Calculated properties

According to r²SCAN, Ba$_2$CuTi$_2$F$_{14}$ (space group C2/c) has a conduction-band density-of-states effective mass of 17 m₀, an effective density of states for electrons at T = 300 K of 1.8e+21 cm^-3, a splitting between the lowest CB and the next like-spin CB of 0.00 eV, an absolute energy difference between the majority- and minority-spin conduction band edges of 0.75 eV, a density-of-states mass m$_d$* for holes of 19 m₀ and a valence band effective density of states N$_v$ at 300 K of 2.2e+21 cm^-3.
According to r²SCAN, Hf$_2$ZrAl (space group P4/mmm) has a mean Bader basin volume V$_{Bader}$ of Hf of 20.4 Å3, a mean Bader basin volume V$_{Bader}$ of Zr of 18.6 Å3 and a mean Bader basin volume V$_{Bader}$ of Al of 22.4 Å3.
At the r2SCAN+rVV10 shifted to the HSE06 gap level, RbAmPS$_4$ (space group P2$_1$/m) shows a zero-frequency electronic refractive index of 2.30, an optical dielectric constant of 5.30, a refractive index n (λ = 589 nm) of 2.62, a Δn(λ → ∞) of 0.157, an optical anisotropy Δn (589 nm) of 0.428 and a photon energy at which the direct absorption coefficient reaches 1 μm⁻¹ of 1.65 eV.
At the r²SCAN level, CuZn$_2$MnS$_4$ (space group I$\bar{4}$2m) shows a Zn quadrupolar coupling constant C$_Q$ (absolute value) of 1.35 MHz, a frequency of the uppermost Zn NQR line of 0.406 MHz, a principal EFG component V$_{zz}$ at the Mn site of -0.40 ×10²¹ V/m², an EFG asymmetry parameter η at the Mn site of 0.00, a Mn quadrupolar coupling constant C$_Q$ (absolute value) of 3.18 MHz and a frequency of the uppermost Mn NQR line of 0.953 MHz.
According to r2SCAN+rVV10, LaIn$_2$AlS$_6$ (space group C2/c) has a principal EFG component V$_{zz}$ at the La site of -14.7 ×10²¹ V/m², an EFG asymmetry parameter η at the La site of 0.71, a La quadrupolar coupling constant C$_Q$ (absolute value) of 73.5 MHz, a frequency of the uppermost La NQR line of 14.9 MHz, a principal EFG component V$_{zz}$ at the In site of -9.34 ×10²¹ V/m² and an EFG asymmetry parameter η at the In site of 0.37.
At the r²SCAN level, Pu5Si3 (space group I4/mcm) shows an interband contribution to ε$_2$ at 3 eV of 15 and an interband contribution to ε$_2$ at 5 eV of 8.3.
According to r²SCAN, PrHo$_3$S$_6$ (space group P2$_1$/m) has a Bader partial charge averaged over Pr sites of 1.98 e, a Bader partial charge averaged over Ho sites of 1.98 e and a Bader partial charge averaged over S sites of -1.32 e.
At the r²SCAN level, AgHg$_2$GaS$_4$ (space group I$\bar{4}$2m) shows a conduction-band density-of-states effective mass of 0.092 m₀, an effective density of states for electrons at T = 300 K of 7e+17 cm^-3, an energy of the next conduction band above the lowest one of 2.99 eV, a hole effective mass m$_h$* of 1.1 m₀, a density-of-states mass m$_d$* for holes of 2.1 m₀ and a valence band effective density of states N$_v$ at 300 K of 7.5e+19 cm^-3.
According to r2SCAN shifted to the HSE06 gap, PbAs2O6 (space group P63/mcm) has a photon energy at which the direct absorption coefficient reaches 1 μm⁻¹ of 4.33 eV, a calculated onset–gap separation (E$_{onset}$ − E$_{gap}$) of 0.37 eV, a photon energy at which the direct absorption coefficient reaches 10 μm⁻¹ of 5.12 eV, a direct optical absorption coefficient α at λ = 589 nm of 0.00 per μm and an ideal solar conversion efficiency of a 0.5 micron thick PV cell without phonon-assisted absorption of 0.0 %.
According to r2SCAN shifted to the HSE06 gap, NaMgHgSb (space group F$\bar{4}$3m) has a direct optical absorption coefficient α at λ = 589 nm of 110 per μm and an ideal solar conversion efficiency of a 0.5 micron thick PV cell without phonon-assisted absorption of 13.4 %.
Experimentally, Cs7Cu6F19 (P21/c) has a volume of 17.63 Å³/atom (diffraction). According to r2SCAN+U, Cs7Cu6F19 (space group P21/c) has an atomic volume of 17.6 Å³/atom.
According to r2SCAN+rVV10, Ba$_2$Sc$_2$Bi$_2$S (space group I4/mmm) has a volume scaling exponent of the magnetic moment of 2.10 and a bulk modulus of elasticity of 43.4 GPa.
At the r²SCAN level, M-Nb$_2$O$_5$ shows a band gap pressure coefficient of -27.4 meV/GPa, a calculated V(dE_g/dV) of 4.73 eV and a bulk modulus of elasticity of 173 GPa.
At the r2SCAN + spin-orbit coupling level, RbScF$_4$ (space group Cmcm) shows a spin splitting of the valence band of 0.00 meV, a spin-splitting parameter α of the valence band of 0.00 eV Å, a spin splitting of the conduction band of 0.00 meV and a spin-splitting coefficient α$_{CB}$ of 0.00 eV Å.
According to r²SCAN, Bi$_2$MgO$_5$ (space group Cmcm) has a λ$_{dip}$ (reflectance) of 600 nm and a reflectivity at the dip wavelength of 9 %.
At the r²SCAN level, NdMo6Se8 (space group R-3) shows a shear modulus of elasticity of 39.1 GPa, a Young's modulus E of 100 GPa, a Poisson coefficient of 0.28, a theoretical density of 7.12 g cm⁻³, a bulk modulus of elasticity of 73.8 GPa and an elastic anisotropy (universal index) of 0.63.